As measured, Co4N (Pm-3m) has an ordered moment of 1.43 μB (film, for Co, 300 K, XMCD). With DFT (r2SCAN), we obtain for Co4N (space group Pm-3m) (on the lattice of Mn4N) a density of states within about 0.2 eV of the Fermi energy of 0.972 states/eV per atom, a spin polarization near the Fermi level of -77.46 % and a max. atomic spin moment ms of 2.082 Bohr magnetons.
Calculations on κ-Fe₃AlC (space group Pm3̄m, no. 221) with DFT (r2SCAN) yield a density of states within about 0.2 eV of the Fermi energy of 0.762 states/eV per atom, a spin polarization near the Fermi level of -53.32 % and a max. atomic spin moment ms of 2.106 Bohr magnetons.
Calculations on ScBN2 (space group P4/mmm) with DFT (PBE) (remark: doubtful) yield a density of states within about 0.2 eV of the Fermi energy of 0.174 states/eV per atom.
With LAK, we obtain for Ga4 Ni1 Zn1 (space group C2/m, no. 12) a density of states within about 0.2 eV of the Fermi energy of 0.292 states/eV per atom.